First-principles data

* rhombohedral GaAu3Mg3Sb [R3m]: PBE near-Fermi-level density of states (DOS, window half-width ≈ 0.2 eV) 0.309 states/eV per atom
* w-BN [P63mc]: PET-OMat-S+D3(BJ) (machine-learned potential) bulk modulus 378 GPa [experiment: bulk modulus 400 GPa (wurtzite, 300 K)]
* zincblende CdTe, under biaxial strain of +1% in the (110) plane: Stillinger-Weber (force field) (remark: without LO-TO splitting) ω_max(Γ) 168 cm-1 [experiment: unstrained CdTe (F-43m): highest zone-centre phonon 141 cm⁻¹ (Raman scattering)]
* tetragonal Pb2AsVO6 [P4/mmm]: PBEsol formation energy -1.49 eV atom⁻¹
* cubic SnTe2 [Fd-3m], under biaxial strain of +3% in the (001) plane, other dimensions fixed: LDA (remark: doubtful) E(ε) − E(0) 11.02 meV/atom
* cubic PbLiH3 [Pm-3m]: LAK calculated min. direct gap 2.452 eV
* WTiNb2O8 [Pm], +0.5% uniaxial strain along [001]: PBEsol cell parameter a 4.820 angstrom, b-axis length 2.864 angstrom, c-axis length 9.739 angstrom, theoretical density 6.739 g/cm3, mean nearest-neighbour distance 1.981 angstrom, minimum distance from W to its nearest neighbors 1.952 angstrom
* ZrTe2, nanosheet, biaxially strained in plane by -0.75%: PBE near-Fermi-level density of states (DOS, window half-width ≈ 0.2 eV) 0.348 states/eV per atom
* monoclinic Al2GaSc3N6 [Cm], with the lattice vectors of Sc3InAl2N6: PBEsol (remark: doubtful) hole eff. mass (directional harmonic avg.) 4.067 m_0
* trigonal Ge2SbGaTe5 [P3m1]: LDA (VWN) near-Fermi-level density of states (DOS, window half-width ≈ 0.2 eV) 0.302 states/eV per atom
* Pb2ZrSnO6 [Amm2], -3% biaxial strain in the (100) plane: r²SCAN (remark: doubtful) hole eff. mass (directional harmonic avg.) 1.619 m_0, E(ε) − E(0) 25.62 meV/atom
* rhombohedral NbKSe3 [R3m]: GW (G₀W₀@PBE) calculated bandgap energy 0.98 eV
* monoclinic AlRbPBr [Cc]: PBEsol electron effective mass 0.29 m_0
* tetragonal MgNaAs [P4/nmm], ε = -1.5% along [100], all other strain components zero: GW (G₀W₀@PBE) calculated min. direct gap 1.873 eV
* cubic WS3 [Pm-3m]: PBEsol DOS at the Fermi level 0.632 states/eV per atom
* gamma-GeTe [Pnma]: LDA calculated min. direct gap 0.440 eV
* monoclinic Ir2PtTiSi4 [Pm]: PBEsol near-Fermi-level density of states (DOS, window half-width ≈ 0.2 eV) 0.429 states/eV per atom
* Cu4TiS4 [I-42m], at 10 GPa: PBEsol volume per atom 15.3 Å^3/atom
* orthorhombic ZnSn3O4 [Pmm2], Pmm2 ordered phase, 45% dissimilar pairs: r2SCAN+D3(BJ)-ATM calculated bandgap energy 0.67 eV
* Fe6Co2PtNi3 [Pm]: PBE minimum distance from Fe to its nearest neighbors 2.470 angstrom, largest Fe–ligand distance in the first coordination shell 2.710 angstrom
* CdHgMg2Se4 [Pmm2]: PET-OMAD-S (machine-learned potential) formation energy -0.79 eV atom⁻¹
* MoSeS [C2/m], +1% biaxial strain in the (100) plane: PBE+D3(BJ) hole eff. mass (directional harmonic avg.) 0.775 m_0, E(ε) − E(0) 2.618 meV/atom, average of the two in-plane principal stresses (tension taken as positive) 2.394 GPa
* 2H-CuGaO2 [P63/mmc]: LDA volume per atom 10.7 Å^3/atom [experiment: CuGaO2 (R-3m): volume 11.32 Å³/atom (diffraction)]
* hexagonal Tl2Ba [P6_3/mmc], under biaxial strain of +1.5% in the (0001) plane: PBEsol (remark: doubtful) near-Fermi-level density of states (DOS, window half-width ≈ 0.2 eV) 0.187 states/eV per atom
* rock-salt CaO [Fm-3m], +3% biaxial strain in the (001) plane: HSE06 calculated min. direct gap 5.616 eV [experiment: unstrained CaO (NaCl type, Fm-3m): smallest direct gap 6.88 eV (single crystal, 2 K, direct gap at X point)]
* tetragonal Hf5CN4 [I4/mmm], uniaxial [110] strain of -1.5%: PBE calculated bandgap energy 0.00 eV
* tetragonal FeNaAs [P4/nmm]: WC (remark: doubtful) lowest optical phonon frequency at Γ (imaginary shown as negative) 139.3 cm-1
* cubic LaK3Br6 [Fm-3m]: PBE+D3(BJ) calculated bandgap energy 3.78 eV
* trigonal AlY2InN4 [P3m1], P3m1 ordered phase, 20% dissimilar pairs: MACE-MPA-0 (machine-learned potential) total energy with respect to the P3m1 configuration with 40% unlike-atom pairs 17.00 meV/atom
* monoclinic In2CoBa2O6 [Cm]: PBE+U cell parameter a 5.522 angstrom, b-axis length 23.56 angstrom, c-axis length 3.865 angstrom, β (conventional cell) 133.8 °
* tetragonal Ga2FeMoGe2 [P-4m2], uniaxial [100] strain of +1.6%: PET-OMat-S (machine-learned potential) volume per atom 16.1 Å^3/atom
* monoclinic Al2Mg3N4 [C2/c], under biaxial strain of -1.5% in the (010) plane: PBEsol lowest optical phonon frequency at Γ (imaginary shown as negative) 174.5 cm-1, mean high-frequency relative permittivity 4.896, static refractive index n(0) averaged over directions 2.213